| compound | space group | case | theory | remark | result | experiment |
|---|---|---|---|---|---|---|
| chalcopyrite MgSiAs2 | I-42d | -1.5% biaxial strain in the (001) plane | SevenNet-l3i5+D3(BJ) (machine-learned potential) | - | atomic volume 23.0 A^3/atom | - |
| TaCs2OBrCl4 | No. 107 | - | r²SCAN | - | average electron effective mass 1.91 m_0 | - |
| TeSbI | P3m1 | - | PET-MAD-S 1.6+D3(BJ) (machine-learned potential) | - | formation energy from the elements -0.40 eV per atom | TeSbI (C2/m): formation enthalpy = -55.9 kJ/mol (at 298 K, by electromotive force measurements) |
| cadmium cyanamide | R-3m | under uniaxial strain of +1.5% in the [11-20] direction | optB86b-vdW | - | atomic volume 13.4 A^3/atom | unstrained CdCN2 (R-3m): volume = 13.10 Å³/atom (diffraction) |
| VWTe$_{4}$ | R3m | - | r²SCAN | - | max. atomic spin moment m$_{s}$ 1.260 μ_B | - |
| Pd$_{2}$YSi$_{2}$ | I4/mmm | - | PET-OMAD-S (machine-learned potential) | - | second-order elastic constant C$_{44}$ 71.63 GPa; polycrystalline Poisson's ratio ν (Hill average) 0.326; longitudinal sound velocity v$_{l}$ (polycrystalline) 5.340 km/s; transverse sound velocity v$_{t}$ of the polycrystalline aggregate 2.711 km/s; elastic Debye temperature θ$_{D}$ 354.4 K | - |
| CoAgGaSe2S | P1 | - | PET-OMat-S (machine-learned potential) | not the ground state | wavenumber of the lowest-lying optical phonon at the Brillouin zone centre (negative if imaginary) 40.41 cm^-1 | - |
| Ba4SiP | P4/mmm | - | PBEsol | - | ρ$_{0λ}$ within the basal plane 35.01 10⁻¹⁶ Ω m²; ρλ along the c-axis 36.54 10⁻¹⁶ Ω m²; polycrystalline Poisson's ratio ν (Hill average) 0.337; longitudinal sound velocity v$_{l}$ (polycrystalline) 3.038 km/s; transverse sound velocity v$_{t}$ of the polycrystalline aggregate 1.505 km/s; elastic Debye temperature θ$_{D}$ 149.7 K | - |